Computed values

Compound & Symmetry & Case & Theory & Remark & Result & experiment \\
\hline
ordered BaZr0.5Ti0.5O3 & Fm-3m & - & GGA-PBEsol & - & energy of formation -3.31 eV per atom & - \\
PtSi & - & (100) film, about 11 Å thick, with Ge for the outermost Si & GGA-PBE & - & work function 4.62 eV & - \\
zinc-blende GaSb & - & (110) surface, film thickness 8.6 Å & GGA-PBE & - & electron affinity 3.84 eV & electron affinity 4.06 eV (single crystal, (110) face, photoelectric threshold minus gap) \\
SnSi2CGe2 & Imm2 & (100) surface, 7.5 Å film & DFT-LDA & - & work function 5.00 eV & - \\
LuTaO4 & P2/c & (001) surface, 10.5 Å film & GGA-PBE & - & surface energy 1.27 J/m² & - \\
ScFeCl6 & R3 & - & rev-vdW-DF2 & - & net moment 0.62 μB per atom & - \\
NiAl5 & P2/m & (001) surface, 19.4 Å film & r²SCAN & doubtful: the cells may differ in a second way, such as a distortion that only some of them made, so their differences needn't come from the stated change & work function 4.13 eV & - \\
vacancy-ordered double perovskite Cs2SnCl6 & - & (111) surface, film thickness 18.6 Å & GGA-PBE & - & electron affinity 4.12 eV & - \\
CsAg3S2 & C2/m & (100) surface, film thickness 7.3 Å & GGA-PBEsol & - & ionization potential 4.11 eV & - \\
monoclinic ZrO2 & P21/c & (010) surface, film thickness 10.5 Å & DFT-LDA & doubtful: it includes the strain energy of another functional's geometry & surface energy 2.68 J/m² & ZrO2 (monoclinic, P21/c): mean surface energy 1.9 J/m² (surface enthalpy, derived from experimental data) \\
Ge2SSe & P21/m & sheet, 3 layers & HSE06@PBE & - & calculated band gap 1.56 eV & bulk Ge2SSe (alloy, Pnma): band gap 1.28 eV (optical absorption) \\
Fe6CoPdNi2 & P4mm & - & MACE-MPA-0 (machine-learned potential) & doubtful: it relaxed to a cell whose proportions differ from the given one's by over 8% & elastic constant C44 116.6 GPa; Poisson's ratio (Hill average) 0.346 & - \\